r2SCAN run on La5Sn3 (P63/mcm), on the lattice of Th5Sn3 finished: calculated energy band gap = 0.00 eV
revTPSS run on strontium zirconium ruthenium oxide (Sr2ZrRuO6) (C2/m), uniaxial [100] strain of +1.5% finished: DOS within ~0.2 eV of E_F = 0.254 states/eV per atom, spin polarization around the Fermi energy = -99.80 %, max. atomic spin moment m_s = 1.399 Bohr magnetons
PBEsol run on strontium titanium molybdenum oxide (Sr3TiMoO7) (I4mm), uniaxial [100] strain of +0.8% finished: DOS within ~0.4 eV of E_F = 0.223 states/eV per atom, energy difference ΔE with respect to the unstrained lattice = 0.657 meV per atom, axial stress under uniaxial loading (tensile positive) = 2.192 GPa
PBE run on AlIn6BN2P6 (Imm2), uniaxial [010] strain of +0.75% finished: cell parameter a = 7.725 Å, lattice parameter b = 7.868 Å, cell parameter along the c axis = 11.02 Å, mass density = 4.665 g/cc, avg. NN distance r_NN = 2.182 Å, minimum distance from N to its nearest neighbors = 2.200 Å
PET-OMat-S (machine-learned potential) run on Pt-Zn-Sn compound PtZnSn8 (C222) finished: V/N = 25.6 Å^3/atom
PET-OMat-S (machine-learned potential) run on Hg4Zn4S7Se (P3m1) finished: bulk elastic modulus = 56 GPa
PBE run on BiSbSe2Te, two-dimensional (2D) nanosheet finished: ionization potential (IP) = 5.52 eV
PBEsol run on LiCl (P63mc), +1.6% uniaxial strain along [0001] finished: calculated lowest direct bandgap = 5.769 eV [experiment: unstrained LiCl (Fm-3m): band gap = 9.33 eV]
LDA run on AlB7N8 (Imm2) finished: formation energy from the elements = -1.30 eV/atom
PBEsol run on In2GeSiO7 (Cm), +2% biaxial strain in the (010) plane (remark: doubtful) finished: hole effective mass (harmonic mean over directions) = 2.400 m0
PET-OMAD-S (machine-learned potential) run on ordered Sr5Ge1.5Si1.5 (F222), (100) biaxial strain, ε = +1.5% finished: energy difference ΔE with respect to the unstrained lattice = 3.073 meV per atom, ⟨σ_∥⟩ (tension positive) = 1.048 GPa
r2SCAN+D3(BJ) run on ordered Na2S0.5Se0.5 (P4/mmm), (001) biaxial strain, ε = +1% finished: electron effective mass = 0.29 m0
rev-vdW-DF2 run on tin platinum selenide (Sn3PtSe8) (P-3m1) finished: V/N = 24.7 Å^3/atom
PBEsol run on SbTaO4 (I-4m2) finished: formation energy from the elements = -2.11 eV/atom
PBE run on Zr6NbGeO16 (C2) finished: mass density = 5.888 g/cc, avg. NN distance r_NN = 1.991 Å, cell parameter a = 11.77 Å, lattice parameter b = 5.089 Å, cell parameter along the c axis = 10.17 Å, lattice angle β of the conventional cell = 116.2 °
revPBE run on covellite cupric sulfide (P6_3/mmc), uniaxial [0001] strain of +2.4% finished: V/N = 18.2 Å^3/atom [experiment: unstrained CuS (P63/mmc): volume = 17.01 Å³/atom (diffraction)]
PBE run on Ta-V-Ga compound TaV2Ga2 (P4/mbm) finished: max. atomic spin moment m_s = 0.000 Bohr magnetons
PBEsol run on Li6S2HI (C2) finished: formation energy from the elements = -1.03 eV/atom
optB86b-vdW run on Sn3HfSe6S2, two-dimensional (2D) nanosheet, in-plane strain: +1.5%, biaxial finished: electron effective mass = 0.34 m0
PBEsol run on manganese zinc telluride (MnZn5Te6) (P3m1) finished: max. atomic spin moment m_s = 4.161 Bohr magnetons
PBEsol run on hafnium zirconium tin oxide (Hf2ZrSnO8) (P1), uniaxial strain ∥ [001]: +2.4%, transverse dimensions constant finished: electron effective mass = 1.34 m0
PBE run on GaLiAsCl (I2_12_12_1), P = 1.5 GPa finished: cell parameter a = 5.862 Å, lattice parameter b = 5.953 Å, cell parameter along the c axis = 10.27 Å, mass density = 3.466 g/cc, avg. NN distance r_NN = 2.383 Å, minimum distance from As to its nearest neighbors = 2.366 Å
PBE+U run on lead ruthenium manganese oxide (Pb2RuMnO6) (I4/m) finished: cell parameter a = 5.450 Å, cell parameter along the c axis = 8.588 Å
HSE06@PBE run on HfSn2GeSi2N8 (Cm), uniaxial [001] strain of +1.6% finished: calculated lowest direct bandgap = 2.145 eV
PW91 run on Ca-Zn compound CaZn5 (P6/mmm) finished: calculated energy band gap = 0.00 eV
PBE run on CaRh2 (Fd-3m) finished: DOS within ~0.2 eV of E_F = 1.089 states/eV per atom
LDA run on GaIn2Te2Se (P3m1), (0001) biaxial strain, ε = -3% finished: DOS within ~0.2 eV of E_F = 0.404 states/eV per atom
PBE run on Ta-Mo compound TaMo (Cmmm) finished: density of states at the Fermi level = 0.713 states/eV per atom, ⟨v_F⟩ = 6.495 10⁵ m/s, G_Hill = 78.00 GPa, Young's modulus (Voigt–Reuss–Hill average) = 209.8 GPa, ν_H = 0.345, polycrystalline longitudinal sound velocity = 4.918 km s⁻¹
MACE-MPA-0+D3(BJ) (machine-learned potential) run on thortveitite-type indium digermanate (C2/m) finished: formation energy from the elements = -1.85 eV/atom
PBEsol run on Al2GaP2As (Cm) (remark: doubtful) finished: electron effective mass = 0.33 m0
HSE06@PBE run on ordered InSe0.5S0.5 (P-6m2) finished: calculated energy band gap = 1.16 eV
r2SCAN run on hcp Cu (P63/mmc) finished: lowest zone-center optical phonon frequency (negative if imaginary) = 109.4 1/cm